DFT results

We ran GLLB-SC on Cd1 Te2 Zn1 (R3m) and found that its effective mass of electrons is 0.08 m_e.
We ran PBEsol on Ge1 O8 Sn1 Ti2 (Pmmm) and found that its effective mass of electrons is 0.52 m_e.
We ran r2SCAN+rVV10 on Mo1 S3 Se1 W1 (Cm) (-0.75% isotropic strain within the (100) plane) (remark: doubtful) and found that its effective mass of electrons is 0.57 m_e.
We ran mBJ on MgCdGeSiO6 (R3) (+1.5% biaxial strain in the (0001) plane) and found that its effective mass of electrons is 0.39 m_e.
When HfPtS4 (P2/m) (-4.5% uniaxial strain along [001]) is calculated with revTPSS (remark: doubtful), the effective mass of electrons is 0.44 m_e.
When lithium metathiogermanate (Cc) is calculated with PBEsol+D3(BJ) (remark: doubtful), the effective mass of electrons is 1.24 m_e.
We ran PBE on Al2 O6 Sr1 Zr1 (R32) (12 GPa) and found that its effective mass of electrons is 1.42 m_e.
When S3 Te1 W2 (Imm2) (under uniaxial strain of -0.5% in the [100] direction) is calculated with PBE+D3(BJ), the effective mass of electrons is 0.44 m_e.
When Hf1 S8 Ti3 (Cm) is calculated with r2SCAN+D3(BJ), the effective mass of electrons is 0.91 m_e.
We ran PBEsol on Lu1 O3 Y1 (Pm-3m) and found that its effective mass of electrons is 0.55 m_e.
When Cd1 Mg1 O8 Sc4 (F-43m) is calculated with PBEsol, the effective mass of electrons is 0.43 m_e.
We ran r²SCAN on Bi1 O6 Sn2 Ta1 (Pmm2) and found that its effective mass of electrons is 0.63 m_e.
We ran PBE on TiSi4C5 (R3m) (-2% biaxial strain in the (0001) plane) and found that its effective mass of electrons is 1.06 m_e.
In the lab, Ga2O3 (alpha (corundum, rhombohedral), R-3c) shows an electron mass of 0.297 m_e (film, in the basal plane, infrared ellipsometry). We ran PBEsol on alpha-Ga2O3 (R-3c) (+1.5% uniaxial strain along [1-100]) and found that its effective mass of electrons is 0.22 m_e.
When potassium antimonide (Fm-3m) (2 GPa) is calculated with LDA, the effective mass of electrons is 0.16 m_e.
When TiSi2O6 (C2) (+1% biaxial strain in the (100) plane, other dimensions held) is calculated with r²SCAN (remark: doubtful), the effective mass of electrons is 5.54 m_e.
We ran PBE on lanthanum gallate (Imma) (under uniaxial strain of +1.5% in the [001] direction) and found that its effective mass of electrons is 0.40 m_e.
We ran r²SCAN on Br3 N1 Y2 (Ibam) (3 GPa) and found that its effective mass of electrons is 1.05 m_e.
Experiment gives SrTiO3 (Pm-3m) an electron mass of 1.8 mₑ (roughly, a density-of-states mass, at light doping, below 9 K, from the electronic specific heat, on Nb-doped single crystals). When cubic strontium titanate (Pm-3m) (under uniaxial strain of +3% in the [111] direction) is calculated with PBEsol, the effective mass of electrons is 0.55 m_e.
When Cu1 La1 S1 Te1 (P21/c) (+1.5% isotropic strain within the (010) plane) is calculated with PBE+D3, the effective mass of electrons is 0.28 m_e.
When Br2 Cl3 F3 (Cm) (+0.75% isotropic strain within the (001) plane) is calculated with PBE+D3(BJ) (remark: doubtful), the effective mass of electrons is 1.66 m_e.
We ran PBE on a 2D slab of Cl2 In1 Se2 Y1 and found that its effective mass of electrons is 0.51 m_e.
When Cd2 S4 Se1 Zn3 (R3m) is calculated with SCAN, the effective mass of electrons is 0.16 m_e.
When octalithium stannate (R-3) is calculated with PBE+U, the effective mass of electrons is 0.58 m_e.
We ran SCAN on As2 Mg2 Sr1 (P-3m1) and found that its effective mass of electrons is 0.38 m_e.
We ran PBE on Pb2HfZrO6 (R3m) (+1% uniaxial strain along [11-20]) and found that its effective mass of electrons is 0.34 m_e.
When Ca1 H4 Rb2 (I4/mmm) (-3% isotropic strain within the (110) plane) is calculated with r²SCAN, the effective mass of electrons is 0.77 m_e.
When Al3 N6 Sc1 Y2 (P3m1) (with the lattice vectors of ScIn2Al3N6) is calculated with PBEsol, the effective mass of electrons is 1.25 m_e.
We ran PBE+D3 on InGaS2 (P-6m2) and found that its effective mass of electrons is 0.16 m_e.
We ran PBEsol on Cd1 Ga4 O8 Zn1 (F-43m) and found that its effective mass of electrons is 0.21 m_e.
When orthorhombic barium orthosilicate (1.5 GPa) is calculated with PBE, the effective mass of electrons is 0.67 m_e.
When Al2 La1 Lu1 O6 (Fm-3m) is calculated with RPBE, the effective mass of electrons is 0.53 m_e.